## Ga<sub>3</sub>NPSb in P3m1, No. 156, under +1.5% shear between [0001] and [11-20]
r²SCAN results
lowest Γ-point phonon frequency excluding acoustic modes (imaginary reported as negative): 49.46 1/cm

## Hf<sub>2</sub>Sn<sub>3</sub>S<sub>4</sub>Se<sub>6</sub> in P3m1, No. 156
PET-OMat-S+D3(BJ) (machine-learned potential) results
lowest Γ-point phonon frequency excluding acoustic modes (imaginary reported as negative): 10.09 1/cm

## Pt<sub>4</sub>Ni<sub>6</sub>LiAu in I4/mmm, No. 139, using the Pt<sub>4</sub>Pd<sub>6</sub>LiAu cell parameters
MACE-MPA-0 (machine-learned potential) results
lowest Γ-point phonon frequency excluding acoustic modes (imaginary reported as negative): 40.13 1/cm

## Mg<sub>2</sub>IrAl<sub>3</sub> in R-3m, No. 166
SevenNet-l3i5 (machine-learned potential) results
lowest Γ-point phonon frequency excluding acoustic modes (imaginary reported as negative): 88.46 1/cm

## Ga<sub>2</sub>ZnGeO<sub>6</sub> in R3, No. 146
HISS+SOC results
lowest Γ-point phonon frequency excluding acoustic modes (imaginary reported as negative): 127.7 1/cm

## anatase (TiO<sub>2</sub>)
PBEsol results
lowest Γ-point phonon frequency excluding acoustic modes (imaginary reported as negative): 134.2 1/cm
lattice thermal conductivity at 300 K, averaged over x, y and z: 9.594 W/m·K
κ<sub>L</sub> (⊥ c, 300 K): 11.36 W/m·K
isotropic average of the lattice thermal conductivity tensor at 300 K in the absence of isotopic disorder: 9.625 W/m·K
lab value: TiO2 (I41/amd): thermal conductivity 13.9 W/(m K) (film, 345 nm, in the basal plane, 295 K, beam-offset time-domain thermoreflectance); TiO2 (anatase, I41/amd): thermal conductivity 5.7 W/(m K) (300 nm polycrystalline sputtered film, through-thickness, electrical conductivity below 3 S/m, pulsed light heating thermoreflectance)

## 1T-SiTe<sub>2</sub>, +1% uniaxial deformation along [11-20]
HSE06+D3(BJ) results
lowest Γ-point phonon frequency excluding acoustic modes (imaginary reported as negative): 87.79 1/cm

## CH<sub>2</sub>N<sub>4</sub> in P1, No. 1, external pressure of 4 GPa
HSE06+D3(BJ) results
lowest Γ-point phonon frequency excluding acoustic modes (imaginary reported as negative): 148.7 1/cm

## Cs5CuO2Te in P4/mmm, at 0.5 GPa
r2SCAN+D3(BJ)-ATM results
lowest Γ-point phonon frequency excluding acoustic modes (imaginary reported as negative): 34.64 1/cm

## Ga4NP2As in Cm
BEEF-vdW results
lowest Γ-point phonon frequency excluding acoustic modes (imaginary reported as negative): 73.07 1/cm

## HfTiO4 in I41md, +2.4% uniaxial strain along [001]
r²SCAN results
lowest Γ-point phonon frequency excluding acoustic modes (imaginary reported as negative): -41.24 1/cm

## ordered AgGaS<sub>0.5</sub>Te<sub>1.5</sub> in P3m1, No. 156, using the In<sub>2</sub>Ga<sub>2</sub>STe<sub>3</sub> cell parameters
r2SCAN+D3(BJ) results
lowest Γ-point phonon frequency excluding acoustic modes (imaginary reported as negative): -44.22 1/cm